First-principles data

Q: What does r²SCAN+U give for Mo1 O7 V1 Y2 (space group Imma)?
A: The magnetic moment is 0.27 Bohr magnetons per atom.
In experiments on Mo1 O7 V1 Y2 (Fd-3m), the saturation moment per atom is 0.2055 μB (polycrystal, 2 K, SQUID magnetometry).

Q: What does r²SCAN+U give for Co1 Ge2 O6 Sr1 (space group P-31m) (remark: the magnetic order is undecided)?
A: The magnetic moment is 0.30 Bohr magnetons per atom.

Task: estimate the r²SCAN result for As1 K1 Pt1 (space group P2_1/c).
Answer: magnetic moment 0.00 Bohr magnetons per atom

Q: What does r²SCAN give for Cs2 Sb4 Sn1 Zn3 (space group P-6m2)?
A: The magnetic moment is 0.00 Bohr magnetons per atom.

Q: What does r²SCAN+rVV10 give for Ga3 Mn5 Sn1 Ti1 (space group R3m)?
A: The magnetic moment is 1.57 Bohr magnetons per atom.

Q: What does r²SCAN give for Li6AsF3 (space group Cmcm)?
A: The magnetic moment is 0.00 Bohr magnetons per atom.

Q: What does r²SCAN give for F4 Na2 Pb1 (space group Fd-3m)?
A: The magnetic moment is 0.00 Bohr magnetons per atom.

Task: estimate the r²SCAN result for LiZnFe2O4 (space group I-4m2).
Answer: magnetic moment 0.00 Bohr magnetons per atom